First-principles data

GdKRb2I6 [C2] by an estimate of Ce³⁺'s light (r2SCAN+U ΔSCF and a learned potential's force constants) => Ce(III) luminescence Stokes shift (est.) 0.08 eV, estimated bandwidth of each component of the Ce³⁺ emission doublet at 300 K 111 meV
alpha-Y2Si2O7 by an estimate of Ce³⁺'s light (r2SCAN+U ΔSCF and a learned potential's force constants) => Ce(III) luminescence Stokes shift (est.) 0.32 eV, estimated bandwidth of each component of the Ce³⁺ emission doublet at 300 K 227 meV
Y2SiO7C [P-1] by an estimate of Ce³⁺'s light (r2SCAN+U ΔSCF and a learned potential's force constants) => Ce(III) luminescence Stokes shift (est.) 0.24 eV, estimated bandwidth of each component of the Ce³⁺ emission doublet at 300 K 203 meV
K3GdBr3Cl3 [P21] by an estimate of Ce³⁺'s light (r2SCAN+U ΔSCF and a learned potential's force constants) => Ce(III) luminescence Stokes shift (est.) 0.12 eV, estimated bandwidth of each component of the Ce³⁺ emission doublet at 300 K 132 meV
SrSiF6 [R-3] by an estimate of Ce³⁺'s light (r2SCAN+U ΔSCF and a learned potential's force constants) => Ce(III) luminescence Stokes shift (est.) 0.20 eV, estimated bandwidth of each component of the Ce³⁺ emission doublet at 300 K 177 meV
CaHPO4 [P1] by an estimate of Ce³⁺'s light (r2SCAN+U ΔSCF and a learned potential's force constants) => Ce(III) luminescence Stokes shift (est.) 0.22 eV, estimated bandwidth of each component of the Ce³⁺ emission doublet at 300 K 197 meV
Nb2Ba2O7 [C2/m] by an estimate of Ce³⁺'s light (r2SCAN+U ΔSCF and a learned potential's force constants) => Ce(III) luminescence Stokes shift (est.) 0.58 eV, estimated bandwidth of each component of the Ce³⁺ emission doublet at 300 K 315 meV
InY3O6 [R-3] by an estimate of Ce³⁺'s light (PBEsol ΔSCF and a learned potential's force constants) => Ce(III) luminescence Stokes shift (est.) 0.20 eV, estimated bandwidth of each component of the Ce³⁺ emission doublet at 300 K 199 meV
Cs2NaGdBr6 [Fm-3m] by an estimate of Ce³⁺'s light (r2SCAN+U ΔSCF and a learned potential's force constants) => Ce(III) luminescence Stokes shift (est.) 0.09 eV, estimated bandwidth of each component of the Ce³⁺ emission doublet at 300 K 118 meV
MgSr2Ge2O7 [P-42_1m] by an estimate of Ce³⁺'s light (PBEsol ΔSCF and a learned potential's force constants) => Ce(III) luminescence Stokes shift (est.) 0.30 eV, estimated bandwidth of each component of the Ce³⁺ emission doublet at 300 K 220 meV
SrAlSiN3 [P21] by an estimate of Ce³⁺'s light (r2SCAN+U ΔSCF and a learned potential's force constants) => Ce(III) luminescence Stokes shift (est.) 0.50 eV, estimated bandwidth of each component of the Ce³⁺ emission doublet at 300 K 280 meV
olivine-type Ca2SiS4 by an estimate of Ce³⁺'s light (r2SCAN+U ΔSCF and a learned potential's force constants) => Ce(III) luminescence Stokes shift (est.) 0.30 eV, estimated bandwidth of each component of the Ce³⁺ emission doublet at 300 K 216 meV